{"compound": "Cr2MnRu", "space_group": "P4mm", "method": "r2SCAN meta-GGA", "states at the Fermi level per eV per atom of its element (Cr 3d)": 0.21, "states at the Fermi level per eV per atom of its element (Mn 3d)": 0.11, "states at the Fermi level per eV per atom of its element (Ru 4d)": 0.54}
{"compound": "C11H16Cl2N2OPd", "space_group": "C2", "method": "r2SCAN+rVV10", "mean Bader basin volume (N) [Å³]": 11.1, "mean Bader basin volume (H) [Å³]": 6.2, "mean Bader basin volume (Pd) [Å³]": 19.7, "mean Bader basin volume (C) [Å³]": 9.0, "mean Bader basin volume (O) [Å³]": 13.5, "mean Bader basin volume (Cl) [Å³]": 31.9}
{"compound": "Cs2PuI6", "space_group": "Fm-3m", "method": "r2SCAN+U", "energy of formation [eV per atom]": -1.48}
{"compound": "Ac2ONI", "space_group": "I-4m2", "method": "r2SCAN+rVV10", "distance to the next valence band [eV]": 1.10}
{"compound": "AgAlO2", "space_group": "R3m", "method": "r2SCAN with spin–orbit coupling", "r2SCAN gap with the coupling [eV]": 1.55, "measured": "AgAlO2 (Pna21): band gap 2.95 eV (powder)"}
{"compound": "Cs3Fe2Br8", "space_group": "C2/m", "method": "HSE06 hybrid DFT", "theoretical band gap [eV]": 0.76}
{"compound": "Ca3USc2As6", "space_group": "C2/m", "method": "r2SCAN with spin–orbit coupling", "valence spin splitting [meV]": 0.00, "valence spin splitting coefficient α [eV Å]": 0.00, "conduction spin splitting [meV]": 0.00, "conduction spin splitting coefficient α [eV Å]": 0.00}
{"compound": "MgZr2Ag", "space_group": "P4mm", "method": "r2SCAN meta-GGA", "plasma frequency [eV]": 3.97, "rms Fermi velocity [×10⁵ m/s]": 4.98, "resistivity times mean free path [×10⁻¹⁶ Ω m²]": 17.5, "lowest plasma frequency [eV]": 3.93, "highest plasma frequency [eV]": 4.07, "resistivity times mean free path along best axis [×10⁻¹⁶ Ω m²]": 17.0}
{"compound": "VMnIr6", "space_group": "P4/mmm", "method": "r2SCAN meta-GGA", "mean interband ε2 from 800 to 2500 nm": 60}
{"compound": "Cu3Ge", "space_group": "Pm-3m", "method": "r2SCAN meta-GGA", "absorption of a small sphere in water (400 to 700 nm) [μm²/μm³]": 27, "absorption of a small sphere in water (700 to 1350 nm) [μm²/μm³]": 1.6}
{"compound": "Rb3Co(NO3)Cl4", "space_group": "Pnma", "method": "r2SCAN+U", "field gradient Vzz (Co) [×10²¹ V/m²]": -0.54, "field gradient's asymmetry (Co)": 0.98, "quadrupole coupling size (Co) [MHz]": 5.44, "highest NQR line (Co) [MHz]": 1.05, "field gradient Vzz (N) [×10²¹ V/m²]": -0.101, "field gradient's asymmetry (N)": 0.30}
{"compound": "FeCm4OS6", "space_group": "P63mc", "method": "r2SCAN meta-GGA", "mean electron mass [electron masses]": 4.70}
{"compound": "GaCrSbO6", "space_group": "P42nm", "method": "r2SCAN+U", "energy of formation [eV per atom]": -1.93}
{"compound": "trigonal Fe3B7O13F boracite", "method": "r2SCAN+U", "bulk over shear modulus": 1.85, "longitudinal sound speed [km/s]": 8.58, "transverse sound speed [km/s]": 4.81, "mean sound speed [km/s]": 5.35, "Debye temperature [K]": 757, "minimum lattice thermal conductivity [W/(m K)]": 2.3}
{"compound": "Ti2TaMo2", "space_group": "R-3m", "method": "r2SCAN meta-GGA", "states at the Fermi level [per eV per atom]": 1.10}
{"compound": "ZrIr4Zn2Ga", "space_group": "P4/mmm", "method": "r2SCAN meta-GGA", "quadrupole coupling size (Ga) [MHz]": 0.552, "highest NQR line (Ga) [MHz]": 0.276}
{"compound": "C15H18INO", "space_group": "P-1", "method": "HSE06 hybrid DFT", "theoretical band gap [eV]": 4.01}
{"compound": "Sr3BiO3Cl3", "space_group": "Pnma", "method": "r2SCAN meta-GGA", "bulk over shear modulus": 2.26, "longitudinal sound speed [km/s]": 3.49, "transverse sound speed [km/s]": 1.84, "mean sound speed [km/s]": 2.05, "Debye temperature [K]": 217, "minimum lattice thermal conductivity [W/(m K)]": 0.50}
{"compound": "Sr6PaO8", "space_group": "Fm-3m", "method": "r2SCAN meta-GGA", "largest spin moment within a sphere [μB]": 0.61}
{"compound": "AgGaGeS4", "space_group": "I-4", "method": "r2SCAN with spin–orbit coupling", "valence spin splitting [meV]": 26, "conduction spin splitting [meV]": 0.00}
{"compound": "Y5Sc4Ga4", "space_group": "I4/m", "method": "r2SCAN meta-GGA", "field gradient Vzz (Sc) [×10²¹ V/m²]": 3.15, "field gradient's asymmetry (Sc)": 0.30, "quadrupole coupling size (Sc) [MHz]": 16.8, "highest NQR line (Sc) [MHz]": 3.56, "field gradient Vzz (Ga) [×10²¹ V/m²]": 2.83, "field gradient's asymmetry (Ga)": 0.66}
{"compound": "Er(OH)2Cl", "space_group": "P21/m", "method": "r2SCAN+rVV10", "electrons per atom (filled shells, Er 5d)": 1.2, "band centre from the valence band top (filled shells, Er 5d) [eV]": -2.98, "electrons per atom (filled shells, O 2p)": 4.9, "band centre from the valence band top (filled shells, O 2p) [eV]": -2.94, "electrons per atom (filled shells, H 1s)": 0.3, "band centre from the valence band top (filled shells, H 1s) [eV]": -5.65}
{"compound": "MoPd3", "space_group": "Pmmn", "method": "r2SCAN meta-GGA", "mean Bader charge (Mo) [e]": 1.05, "mean Bader charge (Pd) [e]": -0.35}
{"compound": "CuNiTe3", "space_group": "Cmc21", "method": "r2SCAN meta-GGA", "electrons per atom (filled shells, Cu 3d)": 9.7, "band centre from the Fermi level (filled shells, Cu 3d) [eV]": -3.10, "electrons per atom (filled shells, Ni 3d)": 8.8, "band centre from the Fermi level (filled shells, Ni 3d) [eV]": -2.48, "electrons per atom (filled shells, Te 5s)": 1.9, "band centre from the Fermi level (filled shells, Te 5s) [eV]": -11.94}
{"compound": "Sc2PtAl", "space_group": "P4/mmm", "method": "r2SCAN meta-GGA", "field gradient Vzz (Sc) [×10²¹ V/m²]": 0.70, "field gradient's asymmetry (Sc)": 0.00, "quadrupole coupling size (Sc) [MHz]": 3.72, "highest NQR line (Sc) [MHz]": 0.797, "field gradient Vzz (Al) [×10²¹ V/m²]": 0.48, "field gradient's asymmetry (Al)": 0.00}
{"compound": "C10H14O", "space_group": "Cmc21", "method": "r2SCAN+rVV10", "volume [Å³ per atom]": 7.3}
{"compound": "Sr2TiGeO6", "space_group": "Fm-3m", "method": "r2SCAN meta-GGA", "bulk over shear modulus": 1.53, "longitudinal sound speed [km/s]": 7.99, "transverse sound speed [km/s]": 4.72, "mean sound speed [km/s]": 5.23, "Debye temperature [K]": 691, "minimum lattice thermal conductivity [W/(m K)]": 1.9}
{"compound": "CrCuAu6", "space_group": "P4/mmm", "method": "r2SCAN meta-GGA", "volume [Å³ per atom]": 16.6}
{"compound": "Nb2Mn3Pt4", "space_group": "C2/m", "method": "r2SCAN meta-GGA", "largest spin moment within a sphere [μB]": 3.77}
{"compound": "2H-CuFeO2", "space_group": "P63/mmc", "method": "r2SCAN+U", "energy of formation [eV per atom]": -1.26, "measured": "CuFeO2 (R-3m): formation enthalpy -512.9 kJ/mol (298 K)"}
{"compound": "CaFe3Ge2", "space_group": "P63/mmc", "method": "r2SCAN meta-GGA", "states at the Fermi level per eV per atom of its element (Ca 3d)": 0.42, "states at the Fermi level per eV per atom of its element (Fe 3d)": 0.79, "states at the Fermi level per eV per atom of its element (Ge 4s)": 0.025, "states at the Fermi level per eV per atom of its element (Ge 4p)": 0.26}
{"compound": "Cs4SnO4", "space_group": "P21/c", "system": "119Sn Mössbauer spectrum", "method": "r2SCAN+rVV10", "isomer shift against CaSnO3 or SnO2 (Sn) [mm/s]": 0.66, "quadrupole splitting (Sn) [mm/s]": 0.18, "field gradient Vzz (Sn) [×10²¹ V/m²]": 1.93, "field gradient's asymmetry (Sn)": 0.99}